Calculated properties

## orthorhombic C2 Cl4 N3 P1 (space group Cmcm, no. 63)
r2SCAN+rVV10 results
electron density of states mass: 8.7 m_e
effective density of conduction states at 300 K: 6.4e+20 per cm³
distance to the next conduction band: 0.00 eV
hole mass: 2.1 m_e
hole density of states mass: 3.6 m_e
effective density of valence states at 300 K: 1.7e+20 per cm³

## orthorhombic NaPF₆·H₂O (space group Pnna, no. 52)
r2SCAN results
electron mass (along a): 0.60 m_e
electron mass (along c): 0.62 m_e
electron mass (along b): 0.64 m_e

## Tl9NpTe6 (space group I4/m)
r2SCAN+rVV10 results
magnetisation: 0.089 T

## monoclinic Cl8 In2 Pa1 Pb1 (space group P2/m, no. 10)
HSE06 results
computed least direct gap: 3.23 eV

## tetragonal Ba2 Cr2 F11 Fr1 (space group I4/mmm, no. 139)
r2SCAN+U results
Curie Weiss temperature: -38 K

## monoclinic Ac1 Pu1 Rb2 S4 (space group P2/m, no. 10)
r2SCAN+rVV10 shifted to the HSE06 gap results
refractive index at 589 nm (nearly perpendicular to the ab plane): 2.02
refractive index at 589 nm (at 4° from a): 2.17
refractive index at 589 nm (along b): 2.20

## high-pressure delta-V₂O₅
GW (G0W0 from r2SCAN) results
computed least direct gap: 2.65 eV
quasiparticle weight at valence top: 0.70
quasiparticle weight at conduction bottom: 0.71
experiment: V2O5 (Pmmn): smallest direct gap 2.3 eV (powder, diffuse reflectance)

## LaCeAl2O6 (space group R32)
r2SCAN+U results
electrons per atom (filled shells, Ce 4f): 1.2
band centre from the valence band top (filled shells, Ce 4f): -0.35 eV
electrons per atom (filled shells, Al 3p): 0.6
band centre from the valence band top (filled shells, Al 3p): -6.07 eV
electrons per atom (filled shells, O 2p): 5.0
band centre from the valence band top (filled shells, O 2p): -4.34 eV